First-principles data

Within HSE06, Ba₄Ge₃S₉Cl₂ (space group P6₃, hexagonal) (on the r2SCAN+rVV10 structure) is found to have a theoretical minimum direct band gap of 3.82 eV. In the lab, it shows a band gap of 2.91 eV (hexagonal).

Within optB86b-vdW, fluorite-type SrCl2 (space group Fm-3m) is found to have a mean atomic volume of 28.0 Å³ per atom. In the lab, SrCl2 (Fm-3m) shows a volume of 28.23 Å³/atom (diffraction).